Calculated properties

Li12Mn4SO11 in #38 was studied in PBEsol (remark: not the ground state), where its lattice parameter along the a axis equals 3.555 angstrom, its unit-cell edge length b equals 12.78 angstrom, its c equals 12.90 angstrom, its density ρ equals 2.896 g cm⁻³ and its mean NN distance equals 1.891 angstrom.

Within WC, the Fe-Co-Cu-Pb compound FeCoCuPb in #216 is found to have a mean Fermi speed of 4.270 10⁵ m/s and a largest local spin magnetic moment μ_spin of 2.767 Bohr magnetons.

the Ti-W-Al-Co compound TiWAl2Co2 in #20 was studied in AM05 (remark: doubtful: it includes the strain energy of another functional's geometry), where its energy per atom referenced to the Imm2 atomic arrangement equals -25.32 meV per atom.

Within RPBE, the Ru-Cu-Al compound RuCuAl in #216 is found to have a calculated E_g of 0.00 eV.

Within PBEsol, CoPtAl2 in P2/m is found to have a lattice parameter along the a axis of 6.283 angstrom, a unit-cell edge length b of 3.248 angstrom, a c of 7.942 angstrom, a density ρ of 9.973 g cm⁻³, a mean NN distance of 2.509 angstrom and an interaxial angle β in the conventional cell of 108.3 degrees.

C11b molybdenum disilicide was studied in PBE, where its average volume per atom equals 13.6 A^3/atom. In experiments on MoSi2 (I4/mmm), the volume is 13.42 Å³/atom (diffraction).

ordered NiSe0.25Te0.75 in #99 was studied in rev-vdW-DF2, where its mean density of states in a window of roughly ±0.2 eV centred on E_F equals 0.967 states/eV per atom.

ordered Sn0.25Ge0.25Si0.5O2 in #71 (at a pressure of 6 GPa) was studied in HSE06@PBE, where its calculated minimum direct band gap equals 4.728 eV.